- cubic Ni2AgSn (Fm-3m): PET-OMat-S (machine-learned potential) wavenumber of the lowest-lying optical phonon at the Brillouin zone centre (negative if imaginary) 138.9 cm⁻¹
- CrB-type calcium monosilicide (Cmcm), ε_biax = +1.6% in the (001) plane: optB86b-vdW volume per atom 23.9 Å³ per atom [lab value: unstrained CaSi (Cmcm): volume 24.22 Å³/atom (diffraction)]
- cubic TiCoAs (F-43m), same cell size and shape as TiCoSb: DFT-LDA (remark: doubtful) harmonic average of the effective mass of holes over crystal directions 0.685 m0
- hexagonal PtCu (P-6m2), same cell size and shape as AlCu: DFT (PBEsol) mean NN distance 2.566 Å, ⟨dNN⟩ (Pt site, 12-fold coordination) 2.660 Å
- zinc-blende BeSe (F-43m): AM05 CBM effective mass 0.34 m0
- tetragonal titanium orthosilicate (TiSiO4) (I-4m2): rigid-ion Morse (force field) single-crystal elastic constant C44 112.7 GPa, Hill-averaged Poisson ratio 0.325, aggregate compressional wave velocity VP 9.496 km s⁻¹, transverse acoustic velocity vT in polycrystalline form 4.839 km s⁻¹, Debye temperature derived from elastic moduli 744.9 K
- hexagonal zinc sulfide: rSCAN calculated min. direct gap 2.794 eV [lab value: band gap 3.91 eV (2H, 2 K, gap at Gamma)]
- rhombohedral NbTiN2 (R3m): DFT (PBEsol) orientation-averaged ρλ product 9.853 10⁻¹⁶ Ω m², ρλ perpendicular to the c-axis 9.244 10⁻¹⁶ Ω m², product of resistivity and electron mean free path along the c direction 11.35 10⁻¹⁶ Ω m², Hill-averaged Poisson ratio 0.370, aggregate compressional wave velocity VP 7.472 km s⁻¹, transverse acoustic velocity vT in polycrystalline form 3.391 km s⁻¹